Calculated properties

formula	space group	system	method	remark	work function φ [eV]	lab value
WIrO4(010) slab	Cmmm	13.4 Å film	DFT-PBEsol	-	4.91	-
PdAg2	Immm	(001) surface, 8.6 Å film	revPBE	-	4.14	-
Cu2Al3(001) slab	Immm	6.9 Å film	DFT-PBEsol	-	3.99	-
TaTiRu2(100) slab	Pmma	8.8 Å film	DFT-PBEsol	-	4.67	-
TiCu2(001) slab	Cmcm	10.9 Å film	r2SCAN+rVV10	-	4.69	-
Y2BiO2(100) slab	I4/mmm	9.7 Å film	DFT (LDA)	-	3.21	-
rutile VO2	P42/mnm	(100) surface, 4.6 Å film	PBE+U	-	5.84	VO2 (P21/c): work function = 4.81 eV
NbZrCN	P4/mmm	(110) surface, 4.5 Å film	DFT-PBEsol	-	2.89	-
PdNiSi2(100) slab	P2_1	13.6 Å film	DFT-PBEsol	-	4.88	-
IrPt(010) slab	Pmmn	11.6 Å film	DFT-PBEsol	-	5.69	-
HfWN2(10-10) slab	P-3m1	5.0 Å film	DFT-PBE	-	3.68	-
ordered Ca0.25Sr0.75(111) slab	Pm-3m	6.8 Å film	PW91	-	1.13	-
Janus PtSSe	-	ultrathin sheet, 3 layers	PBE+D3(BJ)	doubtful	4.33	-
HfNbSe4	P2/m	ultrathin sheet, 2 layers	DFT-r2SCAN	-	5.11	-
PdNi(10-10) slab	P-3m1	4.6 Å film	DFT-PBEsol	-	5.24	-
HfCd	P4/nmm	(110) surface, 6.4 Å film	DFT-PBE	-	3.73	-
Mg3Bi	Pm-3m	(111) surface, 15.8 Å film	DFT-PBEsol	-	3.69	-
MoN(101) slab	I4/mmm	8.3 Å film	DFT (LDA)	-	4.69	MoN (phase not stated): work function = 5.33 eV (capacitor top electrode material)
Zr2CN	R-3m	(11-20) surface, 8.2 Å film	DFT-r2SCAN	-	2.84	-
AgSe(010) slab	C2/c	8.2 Å film	DFT (LDA)	-	5.24	-
alpha-Co(0001) slab	-	12.1 Å film	DFT-PBE	-	4.96	work function = 5.1 eV (hcp, (0001) face, 300 K, photoemission)
α-Ti(0001) slab	P6_3/mmc	13.9 Å film	DFT-r2SCAN	-	4.54	work function = 4.45 eV ((0001) face)
CeCu2SiGe(100) slab	I4mm	4.1 Å film	DFT-PBE	-	3.87	-
ordered Cd0.75Zn0.25O(010) slab	C2/m	4.9 Å film	DFT-r2SCAN	-	4.80	-